Calculated properties

| Crystal | Symmetry | System | Theory | Remark | Result | experiment |
|---|---|---|---|---|---|---|
| monoclinic Ag2SrI4 | C2/m | - | DFT-PBEsol | without LO-TO splitting | top zone-centre optical mode 137 cm^-1 | - |
| CSe | Pnma | - | HSE06+BSE | - | binding energy of the lowest Q = 0 exciton 2.610 eV; lowest bright exciton energy 3.346 eV | - |
| BeZnSeTe | Pmm2 | +3.6% uniaxial strain along [001] | SCAN | - | atomic volume 22.6 Å3/atom | - |
| tetragonal Mg4ZnO5 | I4/m | ε_biax = +1.5% in the (100) plane, all other strains zero | DFT-PBEsol | - | strain energy 4.652 meV atom⁻¹; avg. in-plane stress (+ = tension) 5.474 GPa | - |
| CaF2-type PtAl2 | - | +1.2% strain applied along the [111] axis | DFT-PBEsol | - | atomic volume 17.2 Å3/atom | unstrained PtAl2 (Fm-3m): volume = 17.20 Å³/atom (diffraction) |
| InGa3As4 | Pmm2 | -0.5% biaxial strain in the (010) plane | HISS | - | atomic volume 23.5 Å3/atom | - |
| SrMgCu2 | R3m | on the lattice of SrMgZn2 | optB86b-vdW | - | near-Fermi-level density of states (DOS, window half-width ≈ 0.2 eV) 0.492 states/eV per atom; average v_F 6.296 10⁵ m/s | - |
| Ra2HgSeO6 | Fm-3m | - | HISS+SOC | doubtful | computed smallest valence-to-conduction band gap at the same k-point 1.319 eV | - |
| trigonal Ge3Ga3Sb3Se2S | P31m | - | DFT (LDA) | doubtful: it relaxed to a cell whose proportions differ from the given one's by over 8% | formation energy -0.23 eV atom⁻¹ | - |
| tetragonal BaInGa3 | I-4m2 | ε_biax = +3% in the (001) plane, all other strains zero | r2SCAN-L | - | computed bandgap 0.00 eV | - |
| monoclinic V2S3Se | Pm | - | rVV10 | - | formation energy -0.90 eV atom⁻¹ | - |
| orthorhombic AgTlSe | Pnma | - | DFT-r2SCAN | - | atomic volume 24.8 Å3/atom | volume = 25.11 Å³/atom (diffraction) |